* FeSeS (space group P2/m, no. 10): HSE06 calculated band gap Eg 1.45 eV
* lanthanum nickel copper silicide LaNiCuSi2 (space group P4/nmm, no. 129), (1 0 0) face, 8.2 Å film: HSE06 calculated band gap Eg 0.00 eV
* yttrium tungsten nitride YWN2 (space group Pnma, no. 62): HSE06 calculated band gap Eg 0.00 eV
* δ-GaSe (space group P63mc), sheet, 3 layers: HSE06@PBE calculated band gap Eg 2.12 eV; vs experiment: GaSe (P63mc): band gap = 3.5 eV (film, 1 layer, 77 K, scanning tunnelling spectroscopy)
* Li2MgIn (space group Fm-3m), (110) surface, 14.1 Å film: HSE06 calculated band gap Eg 0.00 eV
* intermetallic Nb2Ru(0 0 1) surface (space group I4/mmm, no. 139), 4.8 Å film: r2SCAN calculated band gap Eg 0.00 eV
* Pt2Pd (space group I4/mmm), (110) surface, 9.8 Å film: PBEsol calculated band gap Eg 0.00 eV
* BaMn2Ge2 (space group I4/mmm), (101) surface, 3.8 Å film: HSE06 calculated band gap Eg 0.00 eV
* InSb (indium antimonide) (space group P42/mnm, no. 136), (1 0 0) face, 11.9 Å film: HSE06 calculated band gap Eg 1.00 eV; vs experiment: bulk InSb (sphalerite, F-43m): band gap = 0.18 eV (at Γ)
* potassium sodium rhodium fluoride K2NaRhF6 (space group Fm-3m, no. 225), (1 1 0) face, 5.9 Å film: HISS calculated band gap Eg 5.65 eV
* BaPbHfZrO6 (space group Cm, no. 8): HSE06 calculated band gap Eg 4.86 eV
* NiCu2Al2, (0001) film, about 10 Å thick (on the ordered crystal's own axes), with Mg for the outermost Al: HSE12s calculated band gap Eg 0.00 eV
* CuSe2 (copper diselenide) (space group P63/mmc, no. 194), (10-10) face, 9.8 Å film: r2SCAN calculated band gap Eg 0.00 eV; vs experiment: bulk CuSe2 (Pa-3): band gap = 0 eV (a metal, no gap)
* TiCuSb (space group I4/mmm), (001) surface, 13.4 Å film: vdW-DF2 calculated band gap Eg 0.00 eV
* intermetallic LiMgPdSn(1 1 0) surface (space group F-43m, no. 216), 9.1 Å film: LDA calculated band gap Eg 0.00 eV
* intermetallic BaMgAg(1 0 0) surface (space group P4/nmm, no. 129), 11.7 Å film: HSE06 calculated band gap Eg 0.00 eV